Computed values

Crystal & Symmetry & Case & Method & Remark & Result & measured \\
\hline
2H-WTe$_2$ & - & nanosheet, 2-layer slab & rSCAN & - & ionization potential (IP) 4.83 eV & - \\
ZrTiSi$_2$ & Pmc2$_1$ & neutral Zr-site vacancy ($\mathrm{V_{Zr}}$), 32-atom supercell & DFT (PBEsol) & - & N(E) within ~0.4 eV of E$_F$ 0.464 states/eV per atom & - \\
CdSe & - & (10-10) thin film, approximately 11 Å thick & DFT (PBE) & - & ionization potential (IP) 5.68 eV & - \\
Cu & - & (111) thin film, approximately 8 Å thick & DFT (PBEsol) & - & N(E) within ~0.2 eV of E$_F$ 0.331 states/eV per atom & - \\
Al$_8$P$_2$As$_3$Sb$_3$ & P3m1 & Ge dopant on an As site ($\mathrm{Ge_{As}}$) (site 2 of 3), with 16.7% germanium & DFT (PBE) & - & length of lattice vector a 4.122 Å; c 27.44 Å; average bond length at the dopant site (4 nearest neighbors) 2.525 Å; ΔV/V (per-atom volumes) 0.126 % & - \\
Lu$_4$Pt$_2$CoNiSb$_4$ & R3m & - & r2SCAN meta-GGA & doubtful: it includes the strain energy of another functional's geometry & ΔH$_{mix}$ relative to Lu$_2$PtNiSb$_2$ (R3m) and Lu$_2$PtCoSb$_2$ (R3m) -2.356 meV/atom & - \\
3R-MoSe$_2$ & R3m & nanosheet, 3-layer slab & r2SCAN meta-GGA & - & electron effective mass 0.66 m0 & - \\
wurtzite SnC & P63mc & - & DFT (PBEsol) & doubtful: it includes the strain energy of another functional's geometry & E$_{form}$ 0.76 eV atom⁻¹ & - \\
Zn$_3$SiSe & P3m1 & nanosheet, 3-layer slab & r²SCAN+D3(BJ) & doubtful & work function Φ 4.72 eV & - \\
GaAlNP & P3m1 & - & DFT (PBEsol) & - & C$_{44}$ 50.74 GPa; ν$_{VRH}$ 0.289; empirically estimated Vickers hardness 8.521 GPa; longitudinal sound velocity v$_l$ (polycrystalline) 7.007 km/s; transverse acoustic velocity v$_T$ in polycrystalline form 3.818 km/s; θ$_D$^el 511.9 K & - \\
stishovite (SiO$_2$) & - & (100) slab, t$_{film}$ = 12.7 Å & HSE06@PBE & - & computed energy gap 6.52 eV & bulk SiO2 (P42/mnm): optical gap 8.75 eV (single crystal, 290 K, optical absorption threshold) \\
La3YO6 & Pm & F substituting for O (site 6 of 6), 8.33% F & r2SCAN meta-GGA & doubtful: the result may have an error that comes from the set-up or the analysis & average bond length at the dopant site (12 nearest neighbors) 2.873 Å & - \\